Task: estimate the hybrid DFT (HSE06) result for Ba1 Ca1 In2 N2 [Imma].
Answer: electronic density of states near the Fermi level (within about 0.4 eV) 0.143 states/eV per atom

Task: estimate the DFT (r2SCAN) result for Co7 Ni1 Ti4 [P2/m] (at 10 GPa).
Answer: electronic density of states near the Fermi level (within about 0.4 eV) 1.239 states/eV per atom

Task: estimate the PET-OMAD-S (machine-learned potential) result for Ca1 Pt2 Ti1 Zr1 [I-4m2].
Answer: Voigt–Reuss–Hill shear modulus 30.32 GPa, Hill-averaged Young's modulus 83.53 GPa, elastic stiffness c11 171.1 GPa, elastic stiffness c12 77.92 GPa, elastic stiffness c13 92.97 GPa and elastic stiffness c33 152.0 GPa

Q: What does PET-MAD-S 1.6 (machine-learned potential) give for Nb3Ge5As [C2]?
A: The incompressibility is 136 GPa.

Q: What does WC give for H1 K1 Rb2 Te1 [P4/mmm]?
A: The directionally averaged hole effective mass (harmonic mean) is 0.721 m₀, the Voigt–Reuss–Hill shear modulus is 11.18 GPa, the Hill-averaged Young's modulus is 26.92 GPa, the elastic stiffness c11 is 34.35 GPa and the elastic stiffness c12 is 3.41 GPa.

Task: estimate the HSE06+BSE result for barium carbonate [R3m].
Answer: E_b^exc of the direct-exciton ground state 2.115 eV and refractive index at 589 nm including excitonic effects 1.784
Experiment gives BaCO3 (Pnma) a refractive index of 1.6 (pigment).

Q: What does DFT (PBEsol) give for double perovskite MgLa2GeO6 (at 15 GPa)?
A: The softest optical mode frequency at q = 0 (negative if unstable) is 35.23 cm-1.

Task: estimate the hybrid DFT (HSE06) result for Ag2 Br3 I1 K6 [C2].
Answer: ⟨d⟩ from the Ag site to its 6 NNs 3.514 angstrom

Task: estimate the DFT (PBEsol) result for In1 Li1 Pd1 Ti1 [F-43m].
Answer: calculated direct band gap 1.081 eV

Task: estimate the DFT (r2SCAN) result for La1 N1 Rh1 Si1 [P4/nmm].
Answer: lattice constant a 3.993 angstrom, lattice parameter c 8.246 angstrom, density ρ 7.172 g/cm^3 and average nearest-neighbor distance 2.075 angstrom

Task: estimate the r2SCAN+D3(BJ) result for WSSe [R3m].
Answer: calculated direct band gap 1.850 eV
In experiments on WSSe (alloy, P63/mmc), the optical gap is 1.77 eV (1 layer, micro-photoluminescence peak).

Q: What does TM give for F8 Mo1 O1 W1 [Cm] (remark: doubtful: it includes the strain energy of another functional's geometry)?
A: The formation energy per atom is -2.42 eV atom⁻¹.

Q: What does MACE-MPA-0+D3(BJ) (machine-learned potential) give for As1 Ga4 In3 P6 [R3m] (-3% biaxial strain in the (0001) plane)?
A: The cell volume per atom is 22.1 Å3/atom.

Q: What does r2SCAN+D3(BJ) give for germanium nitride [P31c] (-1.2% uniaxial strain along [11-20])?
A: The cell volume per atom is 12.2 Å3/atom.

Task: estimate the DFT (PBEsol) result for Pd2 Ta1 V2 [Fmmm] (remark: doubtful: it relaxed to a cell whose proportions differ from the given one's by over 8%).
Answer: electronic density of states near the Fermi level (within about 0.4 eV) 0.962 states/eV per atom, highest Γ-point phonon frequency of the simulation cell 260.7 cm-1 and E_mix (ref. Ta3Pd2 and V3Pd2, both I4/mmm) 63.78 meV per atom

Q: What does DFT (PBEsol) give for HfSi [Cmcm]?
A: The cell volume per atom is 16.6 Å3/atom.
As measured, HfSi (Pnma) has a volume of 16.97 Å³/atom (diffraction).